When a neutral oxygen vacancy (V_O) (site 8 of 8) in Al3GaMg2O8 (Cm) (28 atoms per supercell) is calculated with DFT (PBEsol), the calculated widest gap near the Fermi level is 3.008 eV and the calculated gap between filled and empty levels is 3.008 eV. When Li8PbO6 (R-3) is calculated with SCAN, the calculated widest gap near the Fermi level is 2.941 eV and the calculated gap between filled and empty levels is 2.941 eV. When wurtzite aluminum phosphide (P63mc) is calculated with HSE06 hybrid DFT, the calculated widest gap near the Fermi level is 2.679 eV and the calculated gap between filled and empty levels is 2.679 eV. Measurements on AlP (F-43m) find a band gap of 2.45 eV (300 K). We ran HSE03 on Br substituting for S in Be4Se3S (P-43m) (1 in 4) and found that its calculated widest gap near the Fermi level is 3.171 eV and its calculated gap between filled and empty levels is 0.000 eV. When NaLuS2 (R-3m) is calculated with PW91, the calculated widest gap near the Fermi level is 2.203 eV and the calculated gap between filled and empty levels is 2.203 eV. We ran HSE06@PBE on COSSi2 (Cc) and found that its calculated widest gap near the Fermi level is 3.804 eV and its calculated gap between filled and empty levels is 3.804 eV. When monoclinic hafnium oxide is calculated with HSE06@PBE, the calculated widest gap near the Fermi level is 5.877 eV and the calculated gap between filled and empty levels is 5.877 eV. In experiments on HfO2 (P21/c), the band gap is 6.0 eV (monoclinic, approximate). When a neutral silicon vacancy (V_Si) (site 2 of 2) in alpha-silicon nitride (P31c) (28 atoms per supercell) is calculated with PBE+D3(BJ) (remark: doubtful: the cell, or its vacuum, may be too small for this result), the calculated widest gap near the Fermi level is 3.594 eV and the calculated gap between filled and empty levels is 0.000 eV. When undoped Si3N4 (P31c) is measured, the optical gap is 5.6 eV (powder, diffuse reflectance edge). We ran PBE0 on BrCs2I5Sn (I4mm) and found that its calculated widest gap near the Fermi level is 2.206 eV and its calculated gap between filled and empty levels is 1.805 eV. Experiment gives BrCs2I5Sn (alloy, Fm-3m) an optical gap of 1.38 eV (film, UV-vis-NIR absorption edge). When Ga4HgS8Zn (P1) is calculated with HSE06@PBE, the calculated widest gap near the Fermi level is 2.633 eV and the calculated gap between filled and empty levels is 2.633 eV. We ran r2SCAN meta-GGA on a neutral oxygen vacancy (V_O) in Si2N2O (disilicon dinitride oxide) (Cmc21) (40 atoms per supercell) and found that its calculated widest gap near the Fermi level is 4.910 eV and its calculated gap between filled and empty levels is 4.910 eV. We ran DFT (PBEsol) on a neutral selenium vacancy (V_Se) (3-fold site) in ZrSe2 (zirconium diselenide) (Pca21) (24 atoms per supercell) and found that its calculated widest gap near the Fermi level is 0.674 eV and its calculated gap between filled and empty levels is 0.000 eV. In experiments on undoped ZrSe2 (P-3m1), the band gap is 1.18 eV. We ran vdW-DF on KLaO6Ti2 (P4/mmm) and found that its calculated widest gap near the Fermi level is 1.972 eV and its calculated gap between filled and empty levels is 1.972 eV. When a neutral silicon vacancy (V_Si) (site 1 of 2) in HfO8Si2Zr (I-4) (24 atoms per supercell) is calculated with HSE06 hybrid DFT, the calculated widest gap near the Fermi level is 3.217 eV, the calculated gap between filled and empty levels is 2.585 eV, the net spin moment of the cell is 4 μB and the largest spin moment on one atom is 0.694 μB. When aluminum substituting for silicon (Al_Si) (site 4 of 5) in GeN8Si5 (Pm) (with 20% aluminum) is calculated with DFT-LDA, the calculated widest gap near the Fermi level is 3.816 eV and the calculated gap between filled and empty levels is 0.000 eV. We ran DFT (PBEsol) on tin substituting for titanium (Sn_Ti) in H6LiSrTi (F-43m) (on 1 of 4 sublattice sites) and found that its calculated widest gap near the Fermi level is 1.188 eV and its calculated gap between filled and empty levels is 0.000 eV. We ran HSE06@PBE on Cd5SeTe4 (Cm) and found that its calculated widest gap near the Fermi level is 1.090 eV and its calculated gap between filled and empty levels is 1.090 eV. Experiment gives Cd5SeTe4 (alloy, F-43m) a band gap of 1.43 eV (photoluminescence). When F4MgZn (P-421m) is calculated with PBE0@PBE, the calculated widest gap near the Fermi level is 8.001 eV and the calculated gap between filled and empty levels is 8.001 eV. We ran HSE06 hybrid DFT on Nb substituting for Zr in ZrO2 (Ccce) (under +2% of biaxial strain in the (110) plane, 1 in 8) and found that its calculated widest gap near the Fermi level is 3.016 eV, its calculated gap between filled and empty levels is 1.792 eV, its net spin moment of the cell is 1 μB and its largest spin moment on one atom is 0.781 μB. As measured, undoped ZrO2 (phase not stated) has a band gap of 5.8 eV. We ran DFT-LDA on a neutral phosphorus antisite on the indium site (P_In) in ZB indium phosphide (32 atoms per supercell) and found that its calculated widest gap near the Fermi level is 0.358 eV and its calculated gap between filled and empty levels is 0.358 eV. Measurements on undoped InP (sphalerite, F-43m) find a band gap of 1.3 eV. When N substituting for O (site 2 of 5) in B-type Sc2O3 (C2/m) (1 in 18) is calculated with PBE0+D3(BJ)-ATM (remark: doubtful), the calculated widest gap near the Fermi level is 3.202 eV. When undoped Sc2O3 (Ia-3) is measured, the band gap is 6.0 eV (approximate). We ran HSE06 hybrid DFT on bismuth substituting for selenium (Bi_Se) (site 2 of 7) in SSe7W4 (P3m1) (on 1 of 21 sublattice sites) (remark: doubtful: the moment doesn't fit the electron count, so bands are partly filled on this k-mesh) and found that its calculated widest gap near the Fermi level is 0.545 eV, its calculated gap between filled and empty levels is 0.000 eV, its net spin moment of the cell is 0.500 μB and its largest spin moment on one atom is 0.155 μB. We ran r2SCAN meta-GGA on selenium substituting for chlorine (Se_Cl) (next to 3 Ca and 3 Sr) in BaCa2Cl2N2Sr (R3m) (on 1 of 8 sublattice sites) and found that its calculated widest gap near the Fermi level is 2.128 eV and its calculated gap between filled and empty levels is 0.000 eV. We ran DFT (PBE) on AlB3N4 (P-4m2) and found that its calculated widest gap near the Fermi level is 3.304 eV and its calculated gap between filled and empty levels is 3.304 eV. When a neutral sulfur vacancy (V_S) in CdPb2S2Se (P-3m1) (24 atoms per supercell) is calculated with HSE06@PBE, the calculated widest gap near the Fermi level is 0.659 eV and the calculated gap between filled and empty levels is 0.176 eV. When a neutral lithium antisite on the manganese site (Li_Mn) in LiMnNbO4 (P4322) (28 atoms per supercell) is calculated with HSE06 hybrid DFT, the calculated widest gap near the Fermi level is 1.620 eV, the calculated gap between filled and empty levels is 1.360 eV, the net spin moment of the cell is 14 μB and the largest spin moment on one atom is 4.543 μB. We ran r2SCAN0 on copper substituting for zinc (Cu_Zn) in MgO2Zn (P4/mmm) (-1.5% (001) epitaxial strain, dopant fraction 1/8) (remark: doubtful) and found that its calculated widest gap near the Fermi level is 4.421 eV. Measurements on Mg0.5Zn0.5O (alloy) find a band gap of 4.5 eV (film, metastable solid solution). We ran DFT (PBE) on O3PbRb2 (Cmc21) and found that its calculated widest gap near the Fermi level is 1.356 eV and its calculated gap between filled and empty levels is 1.356 eV. We ran DFT-LDA on carbon substituting for boron (C_B) in BGaS2 (P-6m2) (-1.2% biaxial strain in the (0001) plane (indexed on the ordered cell), 12.5% C doping) (remark: doubtful: the moment doesn't fit the electron count, so bands are partly filled on this k-mesh) and found that its calculated widest gap near the Fermi level is 0.391 eV and its calculated gap between filled and empty levels is 0.000 eV. When antimony substituting for selenium (Sb_Se) in Bi2O2Se (bismuth oxyselenide) (I4/mmm) (on 1 of 5 sublattice sites) is calculated with mBJ, the calculated widest gap near the Fermi level is 0.410 eV and the calculated gap between filled and empty levels is 0.000 eV. When fluorine substituting for oxygen (F_O) in ilmenite-type lithium metaarsenate (on 1 of 24 sublattice sites) is calculated with HSE06@PBE, the calculated widest gap near the Fermi level is 2.926 eV, the calculated gap between filled and empty levels is 1.481 eV, the net spin moment of the cell is 1 μB and the largest spin moment on one atom is 0.244 μB. We ran HSE06@PBE on a neutral zinc antisite on the cadmium site (Zn_Cd) (next to 3 S and 1 Se) in Cd2S4SeZn3 (Cm) (30 atoms per supercell) and found that its calculated widest gap near the Fermi level is 1.521 eV and its calculated gap between filled and empty levels is 1.521 eV.